r2SCAN predicts that AgCa₂Hg₂O₆Y (#11) has an incompressibility of 85 GPa.
r²SCAN+rVV10 gives ClCs₂LaO₁₂Sb₄ (#148) an incompressibility of 44 GPa.
r²SCAN+rVV10 gives Bi₃S₆Sb (#6) an incompressibility of 35 GPa.
r2SCAN predicts that Ba₄NiPt₃Si₄ (#146) has an incompressibility of 77 GPa.
r2SCAN predicts that Ga₂O₉Ti₄ (#15) has an incompressibility of 139 GPa.
r²SCAN+rVV10 predicts that 1T'-molybdenum ditelluride has an incompressibility of 40 GPa. Experiment gives it a bulk modulus of 24 GPa (1T' monoclinic, high-pressure XRD equation of state).
r2SCAN predicts that Cu3Pt3Ru4Ir2O24 (Immm) has an incompressibility of 239 GPa.
r2SCAN predicts that C₄NaY₇ (#187) has an incompressibility of 46 GPa.
r2SCAN predicts that CuS₄Si₈Zr₆ (#63) has an incompressibility of 136 GPa.
r²SCAN+rVV10 predicts that Sc3SbTe3 (P2/m) has an incompressibility of 44 GPa.
r²SCAN+rVV10 predicts that Cs2Ba3Ag18 (R-3m) has an incompressibility of 27 GPa.
r²SCAN+rVV10 predicts that BaLiMgMoO₁₂P₂Tl (#147) has an incompressibility of 62 GPa.
r2SCAN predicts that BiAsO3 (I41md) has an incompressibility of 22 GPa.
r2SCAN predicts that VAl12 (P63/m) has an incompressibility of 94 GPa.
r2SCAN predicts that Ta2MnCo5B2 (P4/mbm) has an incompressibility of 252 GPa.
r²SCAN+rVV10 gives AgLiSiTe₃ (#9) an incompressibility of 31 GPa.